First-principles data

A Na_Si center in 4H-SiC (P63mc, hexagonal) (4H polytype, quasi-cubic Si site, charge q = 0, spin moment 3 μB, defect density 1 × 10²⁰ cm⁻³, orientational average) was studied in r2SCAN + T-matrix and Boltzmann transport (remark: this method missed its lab check; leaves out scattering by the defect's spin or reorientation; the change in the bonds probably reaches beyond the atoms calculated), where its κph at T = 200 K equals 292 W m⁻¹ K⁻¹, its κph at T = 400 K equals 132 W m⁻¹ K⁻¹ and its κph at T = 600 K equals 90.4 W m⁻¹ K⁻¹.

Within r2SCAN + T-matrix and Boltzmann transport, interstitial F in bixbyite In2O3 (Ia-3) (charge -1, no free-carrier scattering, 1e20 defects/cm³) (remark: this method missed its lab check on dopants that give free carriers; the defect's scattering is probably a little low) is found to have a κph at T = 200 K of 20.9 W m⁻¹ K⁻¹, a κph at T = 400 K of 9.22 W m⁻¹ K⁻¹ and a κph at T = 600 K of 6.17 W m⁻¹ K⁻¹.

Within HSE06 (partly with r2SCAN force constants) + T-matrix and Boltzmann transport, a Sb_B center in cubic BAs (F-43m, cubic) (neutral, defect concentration 1 × 10²⁰ cm⁻³) (remark: the same calculation in r2SCAN missed its lab check; rough, as its electronic state depends on the k-points; rough, as an atom is too loosely held to be harmonic; the force constants are rough) is found to have a κph at T = 200 K of 101 W m⁻¹ K⁻¹, a κph at T = 400 K of 84.7 W m⁻¹ K⁻¹ and a κph at T = 600 K of 74.8 W m⁻¹ K⁻¹.

Within PBEsol (partly with r2SCAN force constants) + T-matrix and Boltzmann transport, Y on Zn's site in wurtzite ZnO (P63mc) (charge +1, no free-carrier scattering, 1e20 defects/cm³, averaged over directions) (remark: the same calculation in r2SCAN missed its lab check on dopants that give free carriers; the defect's scattering is probably a little low) is found to have a κph at T = 200 K of 45.5 W m⁻¹ K⁻¹, a κph at T = 400 K of 23.5 W m⁻¹ K⁻¹ and a κph at T = 600 K of 15.2 W m⁻¹ K⁻¹.

Zn on Sn's site in rutile SnO2 (P42/mnm) (charge -2, no free-carrier scattering, 1e20 defects/cm³, averaged over directions) was studied in HSE06 (partly with r2SCAN force constants) + T-matrix and Boltzmann transport (remark: the same calculation in r2SCAN missed its lab check on dopants that give free carriers; the defect's scattering is probably a little low; the change in the bonds probably reaches beyond the atoms calculated), where its κph at T = 200 K equals 61.7 W m⁻¹ K⁻¹, its κph at T = 400 K equals 29.4 W m⁻¹ K⁻¹ and its κph at T = 600 K equals 19.3 W m⁻¹ K⁻¹.

Experiment gives AlN (P63mc) a thermal conductivity of 180 W/(m K) (substrate ceramic). Within PBEsol (partly with r2SCAN force constants) + Boltzmann transport (3- and 4-phonon and isotope scattering), wurtzite AlN (P63mc, hexagonal) (orientationally averaged) (remark: only informally compared with measurements) is found to have a κph at T = 200 K of 658 W m⁻¹ K⁻¹, a κph at T = 300 K of 313 W m⁻¹ K⁻¹, a κph at T = 400 K of 203 W m⁻¹ K⁻¹ and a κph at T = 600 K of 119 W m⁻¹ K⁻¹.

Within r2SCAN + T-matrix and Boltzmann transport, a B_In center in ZB InP (neutral, defect concentration 1 × 10²⁰ cm⁻³) (remark: this method missed its lab check) is found to have a κph at T = 200 K of 35.4 W m⁻¹ K⁻¹, a κph at T = 400 K of 20.7 W m⁻¹ K⁻¹ and a κph at T = 600 K of 14.5 W m⁻¹ K⁻¹.

A S_As center in cubic InAs (F-43m, cubic) (N_defect = 1e20 cm^-3, charge state +1, free-carrier scattering omitted) was studied in r2SCAN + T-matrix and Boltzmann transport (remark: this method missed its lab check on dopants that give free carriers; the defect's scattering is probably a little low; the host's gap nearly or wholly closes in this functional), where its κph at T = 200 K equals 31.5 W m⁻¹ K⁻¹, its κph at T = 400 K equals 14.8 W m⁻¹ K⁻¹ and its κph at T = 600 K equals 9.16 W m⁻¹ K⁻¹.

Within PBEsol (partly with r2SCAN force constants) + T-matrix and Boltzmann transport, a N_i center in zinc-blende GaAs (N_defect = 1e20 cm^-3, charge state -1, free-carrier scattering omitted) (remark: the same calculation in r2SCAN missed its lab check on dopants that give free carriers; the defect's scattering is probably a little low; from a small supercell, whose images affect the defect strongly; rough, as it relaxed to another structure than r2SCAN's; that move may be an artifact of one k-point; rough, as its distortion may be an artifact of one k-point) is found to have a κph at T = 200 K of 23.6 W m⁻¹ K⁻¹, a κph at T = 400 K of 13.9 W m⁻¹ K⁻¹ and a κph at T = 600 K of 9.91 W m⁻¹ K⁻¹.

An Er_Mg center in MgO (Fm-3m, cubic) (N_defect = 1e20 cm^-3, charge state +1, free-carrier scattering omitted) was studied in r2SCAN + T-matrix and Boltzmann transport (remark: this method missed its lab check on dopants that give free carriers; the defect's scattering is probably a little low), where its κph at T = 200 K equals 50.0 W m⁻¹ K⁻¹, its κph at T = 400 K equals 28.9 W m⁻¹ K⁻¹ and its κph at T = 600 K equals 19.6 W m⁻¹ K⁻¹.

Within HSE06 (partly with r2SCAN force constants) + T-matrix and Boltzmann transport, a Hf_Al center in alpha-Al2O3 (charge state +1, free-carrier scattering neglected, defect concentration 1 × 10²⁰ cm⁻³, directionally averaged) (remark: the same calculation in r2SCAN missed its lab check on dopants that give free carriers; the defect's scattering is probably a little low; may not be converged in the phonon mesh) is found to have a κph at T = 200 K of 38.4 W m⁻¹ K⁻¹, a κph at T = 400 K of 19.3 W m⁻¹ K⁻¹ and a κph at T = 600 K of 13.5 W m⁻¹ K⁻¹.

Within HSE06 (partly with r2SCAN force constants) + T-matrix and Boltzmann transport, P on Ge's site in zinc-blende GeSi (F-43m) (ordered model, charge +1, no free-carrier scattering, 1e20 defects/cm³) (remark: the same calculation in r2SCAN missed its lab check on dopants that give free carriers; the real, disordered material conducts heat much less well) is found to have a κph at T = 200 K of 136 W m⁻¹ K⁻¹, a κph at T = 400 K of 72.4 W m⁻¹ K⁻¹ and a κph at T = 600 K of 50.2 W m⁻¹ K⁻¹.

Within HSE06 (partly with r2SCAN force constants) + T-matrix and Boltzmann transport, a Co_Si center in diamond cubic Si (N_defect = 1e20 cm^-3, charge state +1, free-carrier scattering omitted) (remark: the same calculation in r2SCAN missed its lab check on dopants that give free carriers; from a small supercell, whose images affect the defect strongly) is found to have a κph at T = 200 K of 144 W m⁻¹ K⁻¹, a κph at T = 400 K of 72.8 W m⁻¹ K⁻¹ and a κph at T = 600 K of 50.2 W m⁻¹ K⁻¹.

Within PBEsol (partly with r2SCAN force constants) + T-matrix and Boltzmann transport, an I_C center in cubic diamond (C) (N_defect = 1e20 cm^-3, charge state +1, free-carrier scattering omitted) (remark: the same calculation in r2SCAN missed its lab check on dopants that give free carriers; from a small supercell, whose images affect the defect strongly; the force constants are rough) is found to have a κph at T = 200 K of 499 W m⁻¹ K⁻¹, a κph at T = 400 K of 344 W m⁻¹ K⁻¹ and a κph at T = 600 K of 322 W m⁻¹ K⁻¹.

Within PBEsol (partly with r2SCAN force constants) + T-matrix and Boltzmann transport, an Au_i center in alpha-Ge (N_defect = 1e20 cm^-3, charge state +1, free-carrier scattering omitted) (remark: the same calculation in r2SCAN missed its lab check on dopants that give free carriers; the host's gap nearly or wholly closes in this functional; rough, as an atom is too loosely held to be harmonic; sensitive to a small gap between the defect's levels) is found to have a κph at T = 200 K of 28.6 W m⁻¹ K⁻¹, a κph at T = 400 K of 17.6 W m⁻¹ K⁻¹ and a κph at T = 600 K of 12.7 W m⁻¹ K⁻¹.

A S_O center in bromellite (BeO) (direction-averaged, at a neutral defect density of 1e20 cm^-3) was studied in HSE06 (partly with r2SCAN force constants) + T-matrix and Boltzmann transport (remark: the same calculation in r2SCAN missed its lab check), where its κph at T = 200 K equals 357 W m⁻¹ K⁻¹, its κph at T = 400 K equals 171 W m⁻¹ K⁻¹ and its κph at T = 600 K equals 116 W m⁻¹ K⁻¹.

A Be_Ga center in wurtzite GaN (charge state -1, free-carrier scattering neglected, defect concentration 1 × 10²⁰ cm⁻³, directionally averaged) was studied in HSE06 (partly with r2SCAN force constants) + T-matrix and Boltzmann transport (remark: the same calculation in r2SCAN missed its lab check on dopants that give free carriers; the defect's scattering is probably a little low), where its κph at T = 200 K equals 256 W m⁻¹ K⁻¹, its κph at T = 400 K equals 120 W m⁻¹ K⁻¹ and its κph at T = 600 K equals 80.1 W m⁻¹ K⁻¹.

Within HSE06 (partly with r2SCAN force constants) + T-matrix and Boltzmann transport, Nb on Si's site in β-Si3N4 (P63/m) (charge +1, no free-carrier scattering, 1e20 defects/cm³, averaged over directions) (remark: the same calculation in r2SCAN missed its lab check on dopants that give free carriers; the defect's scattering is probably a little low; may not be converged in the phonon mesh; this method makes the pure crystal's conductivity far too high) is found to have a κph at T = 200 K of 104 W m⁻¹ K⁻¹, a κph at T = 400 K of 61.7 W m⁻¹ K⁻¹ and a κph at T = 600 K of 45.2 W m⁻¹ K⁻¹.

Within PBEsol (partly with r2SCAN force constants) + T-matrix and Boltzmann transport, interstitial O in BN (F-43m) (neutral, 1e20 defects/cm³) (remark: the same calculation in r2SCAN missed its lab check; from a small supercell, whose images affect the defect strongly) is found to have a κph at T = 200 K of 710 W m⁻¹ K⁻¹, a κph at T = 400 K of 355 W m⁻¹ K⁻¹ and a κph at T = 600 K of 289 W m⁻¹ K⁻¹.

Within PBEsol (partly with r2SCAN force constants) + T-matrix and Boltzmann transport, a F_O center in beta-Ga2O3 (C2/m, monoclinic) (threefold-coordinated O site with two octahedral Ga neighbors, charge state +1, free-carrier scattering neglected, defect concentration 1×10²⁰ cm⁻³, directionally averaged) (remark: the same calculation in r2SCAN missed its lab check on dopants that give free carriers; the defect's scattering is probably a little low) is found to have a κph at T = 200 K of 26.0 W m⁻¹ K⁻¹, a κph at T = 400 K of 11.7 W m⁻¹ K⁻¹ and a κph at T = 600 K of 7.62 W m⁻¹ K⁻¹.

A Ta_Al center in zinc-blende AlP (1×10^20 uncharged defects per cm³, each with 2 unpaired electrons) was studied in r2SCAN + T-matrix and Boltzmann transport (remark: this method missed its lab check; leaves out scattering by the defect's spin or reorientation), where its κph at T = 200 K equals 50.6 W m⁻¹ K⁻¹, its κph at T = 400 K equals 31.8 W m⁻¹ K⁻¹ and its κph at T = 600 K equals 23.2 W m⁻¹ K⁻¹.

Within r2SCAN + T-matrix and Boltzmann transport, a Cu_i center in zinc-blende AlAs (N_defect = 1e20 cm^-3, charge state +1, free-carrier scattering omitted) (remark: this method missed its lab check on dopants that give free carriers; the defect's scattering is probably a little low) is found to have a κph at T = 200 K of 45.0 W m⁻¹ K⁻¹, a κph at T = 400 K of 27.2 W m⁻¹ K⁻¹ and a κph at T = 600 K of 20.1 W m⁻¹ K⁻¹.

Measurements on GeO2 (P42/mnm) find a thermal conductivity of 52.9 W/(m K) (film, 1100 nm, along c, 300 K, time-domain thermoreflectance). Within r2SCAN + Boltzmann transport (3- and 4-phonon and isotope scattering), rutile GeO2 (orientationally averaged) (remark: not checked against measurements) is found to have a κph at T = 200 K of 96.0 W m⁻¹ K⁻¹, a κph at T = 300 K of 53.5 W m⁻¹ K⁻¹, a κph at T = 400 K of 37.0 W m⁻¹ K⁻¹ and a κph at T = 600 K of 22.9 W m⁻¹ K⁻¹.

A Sb_Zr center in monoclinic ZrO2 (P21/c, monoclinic) (charge state +1, free-carrier scattering neglected, defect concentration 1 × 10²⁰ cm⁻³, directionally averaged) was studied in r2SCAN + T-matrix and Boltzmann transport (remark: this method missed its lab check on dopants that give free carriers; the defect's scattering is probably a little low; the host's anharmonic force constants fit less well than usual), where its κph at T = 200 K equals 12.8 W m⁻¹ K⁻¹, its κph at T = 400 K equals 6.94 W m⁻¹ K⁻¹ and its κph at T = 600 K equals 4.99 W m⁻¹ K⁻¹.